Compound, Case, Functional, Unit-cell parameter a [angstrom], Cell length b [angstrom], Unit cell dimension c [angstrom], ρ_calc [g/cc], Average nearest-neighbor distance [angstrom], Shortest center-to-vertex distance in the Ge coordination polyhedron [angstrom], observed
orthorhombic MgGeN2, -0.75% uniaxial strain along [001], DFT-PBEsol, 5.505, 6.636, 5.135, 4.425, 1.911, 1.851, "MgGeN2 (wurtzite-derived orthorhombic, Pna21): a = 5.494, b = 6.611, c = 5.166 Å (powder, on the paper's own axes); unstrained MgGeN2 (Pna21): density 4.41 g/cm³ (X-ray density, X-ray powder diffraction)"